{"compound": "NiP2", "space_group": "Pnma", "method": "r2SCAN", "total magnetic moment per atom [Bohr magnetons per atom]": 0.00}
{"compound": "strontium zirconium nitride SrZr2N3", "space_group": "#164", "method": "r2SCAN", "total magnetic moment per atom [Bohr magnetons per atom]": 0.00}
{"compound": "zirconium oxide Zr8O15", "space_group": "#25", "method": "r2SCAN", "electronic dielectric permittivity εel (r2SCAN meta-GGA)": 6.16}
{"compound": "SrH2Te2O8", "space_group": "#15", "method": "r2SCAN", "volume per atom [Å3/atom]": 13.6}
{"compound": "barium lanthanum arsenide BaLa24As23", "space_group": "#139", "method": "r²SCAN+rVV10", "formation energy per atom [eV atom⁻¹]": -1.45}
{"compound": "MgHf3B8", "space_group": "P6/mmm", "method": "r2SCAN", "total magnetic moment per atom [Bohr magnetons per atom]": 0.00}
{"compound": "K2Ba3O4", "space_group": "R-3m", "method": "r2SCAN", "total magnetic moment per atom [Bohr magnetons per atom]": 0.00}
{"compound": "PbLaS", "space_group": "Pmmn", "method": "r²SCAN+rVV10", "formation energy per atom [eV atom⁻¹]": -1.60}
{"compound": "cesium copper sulfide CsCu2S2", "space_group": "#139", "method": "r2SCAN", "shear modulus [GPa]": 23, "E [GPa]": 59}
{"compound": "VHf3C3N", "space_group": "#214", "method": "r2SCAN", "ρ [g cm⁻³]": 11.47, "energy above the convex hull of competing phases [meV atom⁻¹]": 93, "atomisation energy per atom [eV atom⁻¹]": 7.59, "electronic DOS g(EF) [per eV per atom]": 0.25}
{"compound": "BaSiTeSe2(011) slab", "space_group": "#62", "method": "r2SCAN", "surface energy [J m⁻²]": 0.29}
{"compound": "gallium aluminum selenide GaAlSe3", "space_group": "#62", "method": "HSE06", "theoretical band-gap energy [eV]": 2.82}
{"compound": "Al2GeTe", "space_group": "#122", "method": "HSE06 with spin-orbit coupling where it matters, averaged at 300 K, over all directions", "avg. mh* at the HSE06 level [m_e]": 0.45}
{"compound": "CuGa14TaN16", "space_group": "Pmm2", "method": "r²SCANh", "formation energy per atom [eV atom⁻¹]": -0.61}
{"compound": "GaMgBO4(010) slab", "space_group": "#74", "method": "r2SCAN", "remark": "perhaps lowered by a distortion", "surface energy [J m⁻²]": 0.42}
{"compound": "tantalum manganese germanide TaMnGe", "space_group": "#189", "method": "r2SCAN", "shear modulus [GPa]": 94, "E [GPa]": 236}
{"compound": "GeSi8C9", "space_group": "#156", "system": "compare: mixture", "method": "RPBE", "V_RPBE [Å3/atom]": 10.85, "ΔEf (RPBE) [eV atom⁻¹]": -0.082}
{"compound": "Ga5AlB6O18", "space_group": "#147", "method": "r2SCAN", "theoretical band-gap energy [eV]": 5.19}
{"compound": "ZnSi7AsP", "space_group": "#160", "method": "r²SCAN+rVV10", "ρ [g cm⁻³]": 3.02, "energy above the convex hull of competing phases [meV atom⁻¹]": 59, "atomisation energy per atom [eV atom⁻¹]": 4.27, "electronic DOS g(EF) [per eV per atom]": 0.13}
{"compound": "strontium bismuth iodide Sr2BiI", "space_group": "#166", "method": "HSE06", "theoretical minimum direct energy gap [eV]": 1.58}
{"compound": "skutterudite Sn3Ir2S3", "space_group": "R-3", "method": "HSE06", "theoretical band-gap energy [eV]": 1.31}
{"compound": "tantalum nitride Ta20N19", "space_group": "#166", "system": "compare: mixture", "method": "PBEsol", "V_PBEsol [Å3/atom]": 10.82, "PBEsol formation enthalpy ΔHf at 0 K [eV atom⁻¹]": -1.293}
{"compound": "Sc-Mg-Pt compound ScMgPt2", "space_group": "#225", "system": "(110) surface plane", "method": "r2SCAN", "electron work function [eV]": 4.00}
{"compound": "GdN", "space_group": "Fm-3m", "experiment": "volume = 15.62 Å³/atom (diffraction)", "method": "r2SCAN", "volume per atom [Å3/atom]": 15.4}
{"compound": "Ba9In3O2", "space_group": "P-3m1", "method": "r2SCAN", "ρ [g cm⁻³]": 5.13, "energy above the convex hull of competing phases [meV atom⁻¹]": 33, "atomisation energy per atom [eV atom⁻¹]": 3.30, "electronic DOS g(EF) [per eV per atom]": 0.95}
{"compound": "LuBaHO2", "space_group": "#74", "method": "r2SCAN", "volume per atom [Å3/atom]": 15.5}
{"compound": "Na7Be8MnSiO32As7(112) slab", "space_group": "#82", "method": "r2SCAN", "surface energy [J m⁻²]": 0.93}
{"compound": "cadmium nickel oxide CdNi4O5", "space_group": "#129", "method": "r²SCAN+U", "maximum local magnetic moment [μB]": 1.66, "magnetization [T]": 0.00, "magnetic energy difference ΔE = E_other − EFM (lowest-energy other order) [meV per magnetic atom]": -89}
{"compound": "SnSb6", "space_group": "R-3m", "method": "r²SCAN+rVV10", "B0 [GPa]": 62}
{"compound": "Y4SiTe4", "space_group": "#87", "method": "r2SCAN", "ρ [g cm⁻³]": 5.18, "energy above the convex hull of competing phases [meV atom⁻¹]": 156, "atomisation energy per atom [eV atom⁻¹]": 4.73, "electronic DOS g(EF) [per eV per atom]": 0.31}
{"compound": "tantalum aluminum carbide Ta4AlC3", "space_group": "#194", "system": "neutral aluminum monovacancy, Al-rich", "method": "r2SCAN", "energy of formation [eV]": 1.91}
{"compound": "tantalum niobium nitride Ta2NbN3", "space_group": "#189", "method": "r2SCAN", "shear modulus [GPa]": 193, "E [GPa]": 483}